Calculated properties

tetragonal CuAg9 [P4/m, No. 83], biaxially strained by +3% in the (100) plane | r2SCAN | volume per atom 17.0 Å3/atom
triclinic KPH [P1, No. 1], under uniaxial strain of -3% in the [100] direction | GW (G₀W₀@r2SCAN) | calculated min. direct gap 3.556 eV
tetragonal AlMn3Nb2 [P4/mmm, No. 123] | PET-OMat-S (machine-learned potential) | softest optical mode frequency at q = 0 (negative if unstable) 102.5 cm-1
tetragonal Pd4Ge [P4/nbm, No. 125], constrained to the Au4Ge lattice | r2SCAN | mean NN distance 2.564 Å | average Pd-site bond length (10 nearest neighbors) 2.945 Å
rhombohedral Na3NO3Se [R3c, No. 161] | MACE-MPA-0 (machine-learned potential) | compression modulus 40 GPa
monoclinic MnCu2SiSSe3 [Cm, No. 8] | PBEsol | volume per atom 20.2 Å3/atom
orthorhombic Sr3BaO3 [Imm2, No. 44], (001) in-plane biaxial strain of +1%, no out-of-plane cell relaxation | PBEsol+D3(BJ) (remark: doubtful: the gap is so narrow that the bands may be inverted) | reciprocal of the direction-averaged inverse hole effective mass 0.540 mₑ
orthorhombic GaCd2AgO4 [Ama2, No. 40] | SCAN | reflectance R at λ = 589 nm 12.13 % | refractive index at 589 nm 1.965 | Im(ñ) at 589 nm 0.391 | refractive index at 193 nm 1.865 | Im(ñ) at 193 nm 0.658
rhombohedral RuAg2Br6 [R-3, No. 148] | PBEsol+SOC | maximum site-projected spin moment 0.985 μB | maximum absolute local orbital moment 0.160 μB
orthorhombic HfSrO3 [Cmcm, No. 63], under uniaxial strain of -2% in the [100] direction | HSE06 | volume per atom 20.7 Å3/atom
rhombohedral SnNiIrZr [R3m, No. 160], under uniaxial strain of +1.2% in the [11-20] direction | PBEsol | volume per atom 16.3 Å3/atom
D03 Mn3Si | HSE06 (remark: doubtful: the run may have ended in a false, metastable or unconverged electronic or spin state) | volume per atom 10.8 Å3/atom [experiment: volume 11.71 Å³/atom (diffraction)]